{"formula": "FeRuZn6", "sg": "Cmcm", "xc": "DFT-HSE06", "calculated energy band gap [eV]": 0.00}
{"formula": "C6H12O2", "sg": "P-1", "experiment": "volume = 8.85 Å³/atom (150 K, diffraction)", "xc": "rVV10", "volume [Å³/atom]": 8.2}
{"formula": "CO2", "sg": "Pbcn", "experiment": "CO2 (Pa-3): volume = 14.82 Å³/atom (150 K, diffraction)", "xc": "r2SCAN+D3(BJ)", "remark": "doubtful: two programs disagree under rVV10", "volume [Å³/atom]": 14.3}
{"formula": "RbNa2TcO4", "sg": "I-4", "xc": "PET-OMat-S (machine-learned potential)", "volume [Å³/atom]": 17.6}
{"formula": "Y3SiN", "sg": "Pm-3m", "xc": "PET-OMat-S (machine-learned potential)", "volume [Å³/atom]": 20.7}
{"formula": "Ba2GaNbO6", "sg": "Fm-3m", "xc": "MACE-MPA-0+D3(BJ) (machine-learned potential)", "bulk modulus B_0 [GPa]": 152}
{"formula": "Cu2GeS3", "sg": "Imm2", "case": "+0.5% biaxial strain in the (001) plane", "experiment": "unstrained Cu2GeS3 (Cc): band gap = 1.59 eV (exciton photoluminescence)", "xc": "DFT-r2SCAN", "calculated energy band gap [eV]": 0.00}
{"formula": "Lu2Ni4InSi3", "sg": "P-4m2", "xc": "SevenNet-l3i5 (machine-learned potential)", "remark": "without LO-TO splitting", "highest phonon wavenumber at q = 0 (without LO–TO splitting) [cm-1]": 398}